First-principles data

Formula & Space group & Case & Method & Remark & Result & experiment \\
\hline
Gd3Al5O12 & Ia-3d & - & DFT (r2SCAN) & - & volume 11.1 Å³ per atom & - \\
GeSi2O6 & C2 & - & DFT (r2SCAN) & - & shear modulus 38 GPa; Young's modulus 88 GPa & - \\
(011)-oriented NaHf4N5 surface & Immm & - & DFT (r2SCAN) & - & work function 1.42 eV & - \\
2H-MoTe2 & - & - & G0W0 from r2SCAN (with r2SCAN's spin-orbit coupling added) & - & calculated least direct gap by G0W0 with spin-orbit coupling 1.21 eV; calculated excess of the least direct gap over the band gap by G0W0 with spin-orbit coupling 0.16 eV & - \\
corundum-type Mg4Ta2O9 & - & - & DFT (r2SCAN) & - & density 6.22 g/cm³; energy above competing phases -24 meV/atom; cohesive energy 6.31 eV/atom & - \\
CaSn3O4 & P-62c & - & DD-r2SCANH with spin-orbit coupling & - & calculated band gap 2.48 eV & - \\
BiAlTeO6 & P312 & - & r2SCAN+rVV10 & no self-trapped carrier was found & hole self-trapping energy 0.00 eV & - \\
NdNiIn4 & Cmcm & - & DFT (r2SCAN) & - & bulk modulus 75 GPa & - \\
Zr2Ga3 & Fdd2 & (131) surface & DFT (PBEsol) & - & surface energy 1.90 J/m² & - \\
Ca2DyRuO6 & C2/m & - & r2SCAN+rVV10 & - & density 5.70 g/cm³; energy above competing phases 38 meV/atom & - \\
CrBrCl2 & C2/m & - & r2SCAN+rVV10 & - & barrier to sliding 1.61 meV/Å²; barrier to sliding, at the harder gap if there are two 1.61 meV/Å² & - \\
Zr4Cu3As8 & P-4m2 & - & DFT (r2SCAN) & - & formation energy -0.73 eV per atom & - \\
Ti2Ni2In & P42/mnm & (112) surface, no spin & DFT (r2SCAN) & - & work function 4.09 eV & - \\
Fe5Ni & Cmmm & - & DFT (r2SCAN) & - & bulk modulus 187 GPa & - \\
Y2O2(O2) & C2/m & start: r²SCAN & GW (G0W0 from r2SCAN) & - & calculated band gap 6.41 eV & - \\
Bi & Fm-3m & no spin & DFT (r2SCAN) & - & volume 31.3 Å³ per atom & Bi (R-3m): volume 35.38 Å³/atom (diffraction) \\